1. zincblende gallium nitride (F-43m): r2SCAN (remark: without LO-TO splitting) highest Γ-point phonon frequency 551 cm-1 [measured: highest zone-centre phonon 552 cm⁻¹]
2. rocksalt silver chloride: PBEsol CBM effective mass 0.25 m_0 [measured: electron mass 0.43 m_e]
3. L12 Ni3Fe (Pm-3m): LDA magnetic moment per atom 1.1 μB/atom [measured: saturation moment per atom 1.2 μB (Cu3Au type, ordered, approximate)]
4. AlSCl (P3m1), ε_[1-100] = +1.5%, uniaxial: HSE06+D3 volume 24 Å³/atom
5. MgGa2Te4 (P-42m): PET-OMat-S (machine-learned potential) lowest ω_opt(Γ) (< 0 if imaginary) 54.13 cm-1
6. inverse Heusler Fe2CoSi (F-43m): r2SCAN ΔHf -0.3 eV/atom
7. Pb6SiO8 (F-43m): MACE-MPA-0+D3(BJ) (machine-learned potential) volume 20 Å³/atom
8. PtAl3 (P21/m): r2SCAN intrinsic resistivity at 300 K 18 μΩ cm